Within DFT (LDA), Li3Bi (space group Immm) (remark: doubtful) is found to have a mean electron effective mass of 0.36 m_e.
Within PBEsol+D3(BJ), MgCdZn2Se4 (space group I-42m) (remark: doubtful: it includes the strain energy of another functional's geometry) is found to have a formation energy of -0.69 eV/atom.
Experiment gives unstrained MnGaGe (Cu2Sb type, P4/nmm) a = 3.963, c = 5.895 Å. MnGaGe (space group P4/nmm) (-2.4% uniaxial strain along [100]) was studied in DFT (r2SCAN), where its lattice constant c equals 5.910 Å, its density equals 7.017 g/cm³, its mean distance to the nearest neighbour equals 2.513 Å, its shortest distance from Ga to its first shell of neighbours equals 2.483 Å, its longest distance from Ga to its first shell of neighbours equals 2.813 Å and its mean transverse strain equals 0.360 %.
Within MACE-MPA-0 (machine-learned potential), Y3SiC (space group Pm-3m) (remark: without LO-TO splitting) is found to have a highest zone-center phonon frequency of 338 cm-1.
Nb6SnBi (space group Pm-3) was studied in hybrid DFT (HSE06), where its theoretical band gap equals 0.00 eV.
Measurements on unstrained KNO3 (R3m) find a volume of 15.92 Å³/atom (diffraction). Within DFT-PBEsol, KNO3-III (+0.5% biaxial strain in the (10-10) plane) is found to have a volume of 15.4 Å³/atom.
Within rev-vdW-DF2, BaZn2P2 (space group P-3m1) (on the lattice of SrZn2P2) (remark: doubtful) is found to have a mean electron effective mass of 0.14 m_e.
Within DFT-PBEsol, Ba2In3Ge (space group R-3m) is found to have a volume of 28.1 Å³/atom.
Within DFT (r2SCAN), MgTiCu4 (space group Cmmm) (remark: without LO-TO splitting) is found to have a highest zone-center phonon frequency of 317 cm-1.
HfNbCSb (space group P6_3mc) was studied in DFT-PBEsol, where its density of states within about 0.2 eV of the Fermi level equals 0.325 states/eV per atom, its shear modulus (Hill average) equals 91.12 GPa, its Young's modulus (Hill average) equals 232.0 GPa, its elastic constant C11 equals 254.5 GPa, its elastic constant C12 equals 116.7 GPa and its elastic constant C13 equals 126.4 GPa.
Si4GeSn3 (space group P2) (+2.4% uniaxial strain along [001], other dimensions held) was studied in PET-MAD-S 1.6 (machine-learned potential), where its lowest optical phonon at the zone centre (negative if imaginary) equals 63.72 cm⁻¹.
Within optB88-vdW, CaLiZrIn (space group F-43m) is found to have an elastic constant C44 of 41.02 GPa, a Poisson's ratio (Hill average) of 0.255, a longitudinal speed of sound in a polycrystal of 4.508 km/s, a transverse speed of sound in a polycrystal of 2.587 km/s and an elastic Debye temperature of 296.2 K.
Within DD-RSH-CAM, Ruddlesden-Popper Ba2ZrO4 is found to have a theoretical band gap of 5.82 eV.
Within DFT-PBEsol, CaPb2SnTe4 (space group P2/m) (+1.2% uniaxial strain along [001]) is found to have a volume of 32.6 Å³/atom.
SrAl2Te2Se2 (space group Pnc2) was studied in MACE-MPA-0+D3(BJ) (machine-learned potential), where its volume equals 29.4 Å³/atom.
Within vdW-DF, HfWMo2Te8 (space group C2) is found to have a formation energy of -0.22 eV/atom.
Within r²SCAN+rVV10, PdPt3Ni4Ge2Si2 (space group I4mm) is found to have a density of states within about 0.4 eV of the Fermi level of 0.180 states/eV per atom and an energy of mixing from Pt2Ni2GeSi and Pd2Ni2GeSi in the P4mm structure of -1.403 meV/atom.
Within DFT-PBEsol, Zr2Zn (space group P6_3/mmc) is found to have a volume of 19.3 Å³/atom.
Within EAM (force field), CoAuAg2 (space group R3m) (on the lattice of PtAuAg2) is found to have a lowest optical phonon at the zone centre (negative if imaginary) of 38.60 cm⁻¹.
When Mg0.4Cd0.6Te (alloy, F-43m) is measured, the band gap is 2.35 eV (film, 5 K). Within LAK, ordered Mg0.4Cd0.6Te (space group R3m) (-3% biaxial strain in the (10-10) plane) is found to have a theoretical smallest direct gap of 1.784 eV.
TlGaSSe (space group C2/m) (+3% uniaxial strain along [100]) was studied in rVV10, where its lowest optical phonon at the zone centre (negative if imaginary) equals 31.18 cm⁻¹.
V2Au (space group P-1) was studied in HISS, where its density of states within about 0.4 eV of the Fermi level equals 0.527 states/eV per atom.
Ca6SeTe3S2 (space group C2) was studied in hybrid DFT (HSE06), where its formation energy equals -2.02 eV/atom.
MgIn2Te4 (space group P-42m) was studied in BLYP (remark: doubtful), where its mean electronic relative permittivity equals 8.863 and its long-wavelength refractive index (mean over directions) equals 2.977.